{"compound": "Fe2Co2N", "space_group": "#123", "system": "biaxial ε_∥ = -1.2%, (001) plane", "method": "GGA-PBE", "remark": "doubtful", "spin polarisation near the Fermi level [%]": -41.47}
{"compound": "Si4Ge3Sn", "space_group": "#156", "method": "GGA-PBEsol", "volume [Å³/atom]": 23}
{"compound": "inverse spinel MgGa2O4", "space_group": "#74", "expt.": "MgGa2O4 (inverse spinel, Fd-3m): density 5.33 g/cm³", "method": "GGA-PBEsol", "density [g/cm³]": 5.328, "mean distance to the nearest neighbour [Å]": 1.911, "lattice constant a [Å]": 5.821, "lattice constant b [Å]": 5.910, "lattice constant c [Å]": 8.253, "shortest distance from Ga to another atom [Å]": 1.857}
{"compound": "zinc-blende HgO", "expt.": "HgO (Imm2): volume 16.13 Å³/atom (diffraction)", "method": "GGA-PBEsol", "volume [Å³/atom]": 18}